First-principles data

Formula & Symmetry & System & Method & Result & experiment \\
\hline
AgAlO2 & P63/mmc & - & PET-OMAD-S (machine-learned potential) & volume per atom 11.0 Å3/atom & volume 11.09 Å³/atom (diffraction) \\
ScInGaAlS$_6$ & R3 & - & HSE06 hybrid DFT & computed minimum vertical band gap 2.459 eV & - \\
sulfur & P3$_2$21 & +1% strain applied along the [0001] axis & PET-OMat-S+D3(BJ) (machine-learned potential) & volume per atom 23.5 Å3/atom & unstrained S (Fddd): volume 25.32 Å³/atom (diffraction) \\
Pu-Os compound PuOs$_2$ & Fd$\bar{3}$m & - & SOGGA & magnetic moment per atom 1.42 μB/atom & - \\